1. Zr-Cu-Ga compound ZrCuGa₂ [#129]: PET-MAD-S 1.6 (machine-learned potential) shear modulus (Hill average) 46.34 GPa, Young's modulus (Hill average) 120.6 GPa, elastic constant C11 156.6 GPa, elastic constant C12 88.08 GPa, elastic constant C13 77.23 GPa, elastic constant C33 123.4 GPa
2. CoNiCu2 [Pmm2]: EAM (force field) shear modulus (Hill average) 65.02 GPa, Young's modulus (Hill average) 169.1 GPa, Poisson's ratio (Hill average) 0.300, longitudinal speed of sound in a polycrystal 5.060 km/s, transverse speed of sound in a polycrystal 2.704 km/s, elastic Debye temperature 399.2 K
3. cubic strontium titanate: PW91 shear modulus (Hill average) 109.6 GPa, Young's modulus (Hill average) 271.2 GPa, elastic constant C11 317.4 GPa, elastic constant C12 99.05 GPa, elastic constant C44 109.9 GPa; vs experiment: shear modulus = 117 GPa (perovskite, isotropic aggregate value), Young's modulus = 267 GPa, C11 = 311.6 GPa (cubic perovskite, single crystal, 295 K, resonant ultrasound spectroscopy), C12 = 102.5 GPa (cubic, single crystal), C44 = 120.8 GPa (cubic perovskite, single crystal, 295 K, resonant ultrasound spectroscopy)
4. NaLaRu2O6 [Imm2]: MACE-MPA-0 (machine-learned potential) shear modulus (Hill average) 40.71 GPa, Young's modulus (Hill average) 112.9 GPa, Poisson's ratio (Hill average) 0.386, longitudinal speed of sound in a polycrystal 5.887 km/s, transverse speed of sound in a polycrystal 2.533 km/s, elastic Debye temperature 371.8 K
5. Fe-Co-Ni compound Fe₄Co₅Ni [#123]: PET-OMat-S (machine-learned potential) shear modulus (Hill average) 67.92 GPa, Young's modulus (Hill average) 180.7 GPa, elastic constant C11 216.3 GPa, elastic constant C12 171.1 GPa, elastic constant C13 155.1 GPa, elastic constant C33 207.4 GPa
6. Pt-Co-Ni compound Pt₃Co₂Ni [#65]: EAM (force field) shear modulus (Hill average) 62.57 GPa, Young's modulus (Hill average) 171.9 GPa
7. Cu [Fm-3m]: EAM (force field) shear modulus (Hill average) 47.97 GPa, Young's modulus (Hill average) 129.0 GPa, elastic constant C11 170.0 GPa, elastic constant C12 121.8 GPa, elastic constant C44 75.82 GPa, highest zone-centre vibration of the computed cell 278.1 cm⁻¹; vs experiment: shear modulus = 45.5 GPa (polycrystal, 293 K), Young's modulus = 129.8 GPa (fcc), C11 = 168 GPa (single crystal, 300 K), C12 = 121.4 GPa (cubic, single crystal, 298 K), C44 = 75 GPa (cubic, single crystal, 298 K)
8. HfSSe [#156]: PET-OMat-S+D3(BJ) (machine-learned potential) shear modulus (Hill average) 28.64 GPa, Young's modulus (Hill average) 69.60 GPa, elastic constant C11 130.0 GPa, elastic constant C12 27.98 GPa, elastic constant C13 10.96 GPa, elastic constant C33 50.27 GPa
9. Pd-Pt-Ni compound Pd₂PtNi₅ [#123]: SevenNet-l3i5 (machine-learned potential) shear modulus (Hill average) 61.99 GPa, Young's modulus (Hill average) 167.4 GPa, elastic constant C11 284.5 GPa, elastic constant C12 123.0 GPa, elastic constant C13 162.4 GPa, elastic constant C33 215.3 GPa
10. Rb-Bi-Pb compound Rb₂BiPb₃ [#166]: SevenNet-l3i5 (machine-learned potential) shear modulus (Hill average) 6.75 GPa, Young's modulus (Hill average) 18.57 GPa, elastic constant C11 33.72 GPa, elastic constant C12 19.37 GPa, elastic constant C13 19.69 GPa, elastic constant C33 38.73 GPa
11. rock-salt HfC [Fm-3m]: SevenNet-l3i5 (machine-learned potential) shear modulus (Hill average) 173.3 GPa, Young's modulus (Hill average) 419.6 GPa, elastic constant C11 501.9 GPa, elastic constant C12 111.5 GPa, elastic constant C44 160.1 GPa, Poisson's ratio (Hill average) 0.211; vs experiment: shear modulus = 182 GPa (NaCl type, 298 K, sample density 11.94 g/cm3, not fully dense), Young's modulus = 420 GPa (rocksalt, 298 K), C11 = 500 GPa, C12 = 114 GPa (B1 NaCl, 298 K), C44 = 180 GPa (B1 NaCl, 298 K), Poisson's ratio = 0.166 (NaCl type, 298 K, sample density 11.94 g/cm3, not fully dense)
12. hafnium niobium oxide (HfNb₂O₆) [#21]: PET-OMat-S (machine-learned potential) shear modulus (Hill average) 9.83 GPa, Young's modulus (Hill average) 28.08 GPa
13. yttrium scandium nitride (YScN₂) [#2]: PET-MAD-S 1.6+D3(BJ) (machine-learned potential) shear modulus (Hill average) 137.2 GPa, Young's modulus (Hill average) 321.8 GPa, highest zone-centre vibration of the computed cell 636.3 cm⁻¹, energy relative to the C2/m order 6.089 meV/atom
14. hexagonal diamond Sn [P63/mmc]: GFN1-xTB (tight binding) shear modulus (Hill average) 20.73 GPa, Young's modulus (Hill average) 55.55 GPa, elastic constant C11 88.09 GPa, elastic constant C12 46.43 GPa, elastic constant C13 39.28 GPa, elastic constant C33 94.28 GPa; vs experiment: Sn (I41/amd): Young's modulus = 55 GPa (polycrystal, rolled); Sn (β, I41/amd): shear modulus = 18.4 GPa (293 K)
15. WMoSi4 [P2]: SevenNet-0 (machine-learned potential) shear modulus (Hill average) 40.66 GPa, Young's modulus (Hill average) 114.4 GPa
16. lead magnesium tin telluride (Pb₄MgSnTe₆) [#164]: MACE-MPA-0 (machine-learned potential) shear modulus (Hill average) 20.50 GPa, Young's modulus (Hill average) 52.36 GPa, elastic constant C11 62.50 GPa, elastic constant C12 23.25 GPa, elastic constant C13 29.85 GPa, elastic constant C33 61.59 GPa